Simulation summary

At the DFT-LDA level, MgAl2O4 spinel (Fd-3m) (+2.4% uniaxial strain along [111]) shows a cell volume per atom of 9.4 Å³/atom. In experiments on unstrained MgAl2O4 (Fd-3m), the volume is 9.87 Å³/atom (diffraction).
At the SevenNet-l3i5 (machine-learned potential) level, InFeF6 (P-1) (-0.5% uniaxial strain along [11-20]) shows a cell volume per atom of 15.1 Å³/atom.
According to r²SCAN, ZrTi$_3$Si$_4$ (Cm) (under uniaxial strain of +2% in the [100] direction) has a cell volume per atom of 15.7 Å³/atom.
According to GGA-PBEsol, Fr$_2$WOCl$_5$ (I4mm) has a cell volume per atom of 30.0 Å³/atom.
According to BEEF-vdW, HfPtSi (Pnma) has a cell volume per atom of 16.3 Å³/atom. In experiments on it, the volume is 15.91 Å³/atom (diffraction).
According to GGA-PBEsol, Mo$_2$RhCo (Pmmm) has a cell volume per atom of 13.4 Å³/atom.
At the SCAN level, ZnYAl$_4$ (P-3m1) shows a cell volume per atom of 18.6 Å³/atom.
According to Stillinger-Weber (force field), Zn$_3$Hg$_3$Se$_2$S$_4$ (Cm) has a cell volume per atom of 23.5 Å³/atom.
At the vdW-DF-cx level, SrBi$_2$O$_6$ (P-31m) (under biaxial strain of +4.5% in the (10-10) plane) shows a cell volume per atom of 17.5 Å³/atom. In the lab, unstrained SrBi2O6 (P-31m) shows a volume of 15.77 Å³/atom (diffraction).
At the SevenNet-l3i5 (machine-learned potential) level, In3AlP3Sb (Cm) shows a cell volume per atom of 27.1 Å³/atom.
According to GGA-PBEsol, RbAg$_3$Te$_2$ (P-3m1) (under biaxial strain of +0.8% in the (0001) plane) has a cell volume per atom of 34.4 Å³/atom. Experimentally, unstrained RbAg3Te2 (C2/m) has a volume of 28.47 Å³/atom (diffraction).
According to GGA-PBEsol, MgTi3N (Pm-3m) has a cell volume per atom of 14.3 Å³/atom.